DFT results

According to r2SCAN, CoPt5Bi (P4/mmm) has a calculated energy gap of 0.00 eV.
According to r2SCAN+rVV10, CePrBr5 (P21/m) (remark: 4f levels left out) has a calculated energy gap of 0.37 eV.
According to HSE06, Ba5Zr2N6 (P-1) has a calculated energy gap of 2.39 eV.
At the HSE06 level, C8H20Br2CoN4O4 (P21/c) shows a calculated energy gap of 4.07 eV.
At the r2SCAN level, Ca2Au3Al4Si (P-4m2) shows a calculated energy gap of 0.00 eV.
According to r2SCAN, Na2Ta3S8 (C2/m) has a calculated energy gap of 0.00 eV.
According to HSE06, Sr3Ca2Si2N6 (C2/c) has a calculated energy gap of 2.86 eV.
According to r2SCAN+rVV10, Ba2ScTaSe6 (Fm-3m) has a calculated energy gap of 0.14 eV.
At the HSE06 level, Rb2K3NaCl6 (C2/m) shows a calculated energy gap of 6.38 eV.
At the r2SCAN level, YbMgGa4 (P-6m2) shows a calculated energy gap of 0.00 eV.
When YPtSb (F-43m) is measured, the band gap is 0.16 eV (high-temperature resistivity). At the HSE06 level, YPtSb (F-43m) shows a calculated energy gap of 0.79 eV.
At the HSE06 level, KY2NbO6 (C2/m) shows a calculated energy gap of 5.35 eV.
According to HSE06, K2AcSbTe4 (P2/m) has a calculated energy gap of 1.63 eV.
At the HSE06 level, TaNbIr2Ge2 (Pm) shows a calculated energy gap of 1.39 eV.
At the HSE06 level, Ra2SnO4 (I4/mmm) shows a calculated energy gap of 3.81 eV.
According to r2SCAN+rVV10, FrCuO (Cmcm) has a calculated energy gap of 0.97 eV.
According to HSE06, Ca2Mn(BO3)2 (P-1) has a calculated energy gap of 4.65 eV.
At the HSE06 level, LiPbRu2O8 (C2/m) shows a calculated energy gap of 0.00 eV.
According to HSE06, NaAlI4 (sodium tetraiodoaluminate) (Pnma) has a calculated energy gap of 4.49 eV.
According to HSE06, RbCa2IO6 (Pnnm) has a calculated energy gap of 4.69 eV.
At the r2SCAN level, TiNbCo4 (F-43m) shows a calculated energy gap of 0.00 eV.
At the r2SCAN level, SrLaPt2P2 (P63/mmc) shows a calculated energy gap of 0.00 eV.
Experimentally, PdSe2 (Pbca) has a band gap of 0.4 eV (orthorhombic, polycrystal, thermal gap, p-type). According to HSE06, orthorhombic palladium diselenide has a calculated energy gap of 0.56 eV.
At the HSE06 level, LiRuCl2F4 (P-421m) shows a calculated energy gap of 2.17 eV.